Simulation summary

CaFeF5 (P2_1/c, No. 14) was studied in r2SCAN+U, where its calculated band gap equals 3.75 eV.
ZnNi2Te3 (P21/m) was studied in r2SCAN+rVV10, where its calculated band gap equals 0.00 eV.
Sb16Se21S3 (P-1) was studied in r2SCAN+rVV10, where its calculated band gap equals 1.16 eV.
A substitutionally disordered alloy of AlGaP (Al content 36.9%) (F-43m, No. 216) was studied in HSE06 hybrid DFT, where its calculated band gap equals 2.27 eV.
Within HSE06 hybrid DFT, a random alloy of Cu2CdSnTe3.6Se0.4 (I-42m) is found to have a calculated band gap of 0.67 eV.
Within r2SCAN meta-GGA, Y3GaO6 (Cmc2_1, No. 36) is found to have a calculated band gap of 4.42 eV. In the lab, it shows a band gap of 5.49 eV (powder, UV-visible absorption).
Rb2NpI6 (R-3, No. 148) was studied in r2SCAN+rVV10, where its calculated band gap equals 1.44 eV.
Cu2MgGeSe4 (I-42m, No. 121) was studied in r2SCAN meta-GGA, where its calculated band gap equals 0.46 eV.
Mg6VO8 (Fm-3m, No. 225) was studied in r2SCAN+U, where its calculated band gap equals 1.11 eV.
A substitutionally disordered alloy of Sc2Te2.25S0.75 (Fddd, No. 70) was studied in HSE06 hybrid DFT, where its calculated band gap equals 0.78 eV.
Within HSE06 hybrid DFT, a random alloy of LaTi0.125Sc0.875O3 (Pnma) is found to have a calculated band gap of 2.46 eV.
A substitutionally disordered alloy of Ba3V1.5P0.5O8 (R-3m, No. 166) was studied in HSE06 hybrid DFT, where its calculated band gap equals 5.32 eV.
A substitutionally disordered alloy of LaV0.5As0.5O4 (P2_1/c, No. 14) was studied in HSE06 hybrid DFT, where its calculated band gap equals 5.29 eV.
PbZrO3 (Pnma) was studied in r2SCAN meta-GGA, where its calculated band gap equals 3.11 eV.
Within HSE06 hybrid DFT, a substitutionally disordered alloy of Sr3Fe3Nb0.2Sb0.8Si2O14 (P321, No. 150) is found to have a calculated band gap of 4.06 eV.
Within r2SCAN+rVV10, ZnS2O6Cl2 (P-3) is found to have a calculated band gap of 4.78 eV.